{"formula": "Au4In7Sb", "sg": "P-43m", "xc": "HSE06", "formation energy from the elements [eV atom⁻¹]": -0.24}
{"formula": "Ta2N", "sg": "P-31m", "xc": "r2SCAN", "formation energy from the elements [eV atom⁻¹]": -1.03, "observed": "formation enthalpy = -270.7 kJ/mol (298.15 K, combustion bomb calorimetry)"}
{"formula": "CdRh2Al", "sg": "Fm-3m", "xc": "mBEEF", "formation energy from the elements [eV atom⁻¹]": -0.59}
{"formula": "NaAg2Cl3", "sg": "I4/mmm", "xc": "HSE06", "formation energy from the elements [eV atom⁻¹]": -1.05}
{"formula": "CsInBr3", "sg": "Fm-3m", "xc": "r2SCAN", "formation energy from the elements [eV atom⁻¹]": -1.54}
{"formula": "ZnCdSe2", "sg": "Cm", "xc": "PET-MAD-S 1.6 (machine-learned potential)", "formation energy from the elements [eV atom⁻¹]": -0.80}
{"formula": "HfMoS3Te", "sg": "P3m1", "xc": "r2SCAN+rVV10", "formation energy from the elements [eV atom⁻¹]": -1.12}
{"formula": "Li2Sr2PAs", "sg": "P-6m2", "xc": "r2SCAN", "formation energy from the elements [eV atom⁻¹]": -1.19}